Simulation summary

CdMnS$_{2}$ (#25) by GGA-PBEsol (remark: not the ground state) -> minimum optical phonon frequency ω$_{min}$ at the Γ point (imaginary modes negative) 36.78 cm-1
LaHfNi2Ge2 (P-3m1) by LDA -> density of states within about 0.2 eV of the Fermi energy 0.562 states/eV per atom
Cu$_{2}$HgSnS$_{4}$ (#121), +1% uniaxial strain along [110] by r²SCAN+SOC -> volume per atom 21.3 Å³/atom
SrLa2SnO6 (R3) by GGA-PBEsol -> computed direct gap E$_{g}$,dir 3.803 eV
WZrO$_{4}$ (#44) by GGA-PBEsol -> volume per atom 19.8 Å³/atom
In$_{3}$PSb$_{2}$ (#156) by PET-MAD-S 1.6 (machine-learned potential) -> G$_{H}$ 22.11 GPa, isotropic Young's modulus in the Voigt–Reuss–Hill (VRH) scheme 57.54 GPa, elastic stiffness constant C$_{11}$ 80.87 GPa, elastic stiffness constant C$_{12}$ 31.81 GPa, elastic stiffness constant C$_{13}$ 29.43 GPa, elastic stiffness constant C$_{33}$ 91.71 GPa
LaOsH$_{6}$ (#166) by GGA-PBEsol -> volume per atom 8.8 Å³/atom
Zr$_{2}$VIn (#123) by PBEsol+DMFT -> largest lasting magnetic moment of any d shell in the paramagnetic regime 1.052 Bohr magnetons, maximum instantaneous local moment of a d shell 2.092 Bohr magnetons, quasiparticle mass renormalization 1.683
CaGe (#63), -3% biaxial strain in the (001) plane by HSE -> density of states within about 0.2 eV of the Fermi energy 0.258 states/eV per atom, average Fermi velocity 4.458 10⁵ m/s, energy difference ΔE with respect to the unstrained lattice 16.65 meV per atom, avg. in-plane stress (+ = tension) -3.808 GPa
SrPdCu$_{2}$ (#166) by r²SCAN -> volume per atom 20.6 Å³/atom
barium molybdate (#141) by mBJ -> electron band mass 1.93 m₀
Sb$_{4}$GaPAs$_{4}$ (#160), on the lattice of In4GaPAs4 by GGA-PBEsol -> density of states within about 0.2 eV of the Fermi energy 0.494 states/eV per atom
Zn$_{3}$Cd$_{2}$In$_{2}$S$_{8}$ (#22), -1.2% biaxial strain in the (001) plane by HSEsol -> volume per atom 22.3 Å³/atom
MnGa4 (Im-3m), +2% biaxial strain in the (111) plane by GGA-PBEsol -> density of states within about 0.4 eV of the Fermi energy 0.411 states/eV per atom, Γ-point frequency of the computational cell's topmost phonon branch 354.2 cm-1, maximum local spin moment 1.128 Bohr magnetons, energy difference ΔE with respect to the unstrained lattice 8.793 meV per atom, avg. in-plane stress (+ = tension) 4.115 GPa [experiment: unstrained MnGa4 (cubic PtHg4 type, Im-3m): ordered moment 0.8 μB (for Mn, 1.5 K, neutron powder diffraction)]
Hf$_{2}$Ru$_{6}$C (#225) by r²SCAN -> computed band gap E$_{g}$ 0.00 eV
SnGe5C2 (R3m) by GFN1-xTB (tight binding) -> volume per atom 19.4 Å³/atom